ScF3 (R-3c), neutral H interstitial, 32-atom cell, Sc-rich by PBEsol → defect formation energy 2.31 eV
Sb3Te2Se2 (C2/m), sulfur-for-tellurium substitution (S_Te), 25% S-doped by r2SCAN → mean density of states in a window of roughly ±0.4 eV centred on E_F 0.333 states/eV per atom
ZrPd14Bi (P4/mmm), neutral Pd vacancy (site 5 of 5), 32-atom cell, from the pure elements by HSE06 (remark: doubtful: it includes the strain energy of another functional's geometry) → defect formation energy 1.42 eV
ScIn6AlN8 (C2/m), neutral nitrogen vacancy (V_N) (site 3 of 4), 32 atoms per supercell, pure elements as reference by r2SCAN+rVV10 → defect formation energy 3.06 eV
La4InGa3O12 (P-1) by r2SCAN → ΔH_mix relative to LaInO3 (Pnma) and LaGaO3 (Pnma) 18.12 meV per atom
Ca2C3 (Pnnm) by r2SCAN → K_0 66 GPa; vs expt.: Ca2C3 (monoclinic C2/m): bulk modulus = 84 GPa (synchrotron powder XRD on decompression)
Ti2IrNiCu2Al2 (P-4m2) by TM → mean density of states in a window of roughly ±0.4 eV centred on E_F 0.563 states/eV per atom
ScRhCu2 (P4/mmm) by HSE06 → mean density of states in a window of roughly ±0.4 eV centred on E_F 0.171 states/eV per atom
Rh3Ga2Al2(0001) (R-3m), d_slab = 13.5 Å by WC (remark: doubtful: it includes the strain energy of another functional's geometry) → surface energy 1.29 J/m²
Sr2Pd2Ga (Immm) by r2SCAN → volume per atom 24.3 Å³/atom
LaHfAu2Ga2 (Amm2), neutral gold vacancy (V_Au), 24-atom simulation cell by HISS (remark: doubtful: the average over energy may be far from the value at the Fermi level itself, and can even change the other way) → mean density of states in a window of roughly ±0.4 eV centred on E_F 0.516 states/eV per atom
CaHf2Ir2 (I4/mmm) by PBEsol (remark: without LO-TO splitting) → highest phonon wavenumber at q = 0 (without LO–TO splitting) 204 1/cm
RuCo2Ni2 (C2/m), (100) surface, 10.8 Å film by SevenNet-0 (machine-learned potential) → surface energy 2.00 J/m²
TaNb2WS8 (P-6m2), neutral tantalum vacancy (V_Ta), 48 atoms per supercell, pure elements as reference by rVV10 → defect formation energy 4.97 eV
Zr2AuGe2 (P4/mbm), hafnium-for-zirconium substitution (Hf_Zr), site fraction 1/12 by optB88-vdW (remark: doubtful: it includes the strain energy of another functional's geometry) → energy of substitution 0.45 eV
Sc2C (R-3m), neutral scandium vacancy (V_Sc), 36-atom supercell, Sc-rich conditions by PBEsol → defect formation energy 4.17 eV